DFT results

- Al2C2Hf3Ti (No. 156), +1.5% biaxial strain in the (10-10) plane, other dimensions held: r2SCAN meta-GGA density of states within about 0.2 eV of the Fermi level 0.301 states/eV per atom, mean in-plane stress, positive in tension 5.057 GPa
- rock-salt zinc telluride (No. 225): GGA-PBE volume 24 Å³ per atom; vs experiment: ZnTe (F-43m): volume 28.08 Å³/atom (diffraction)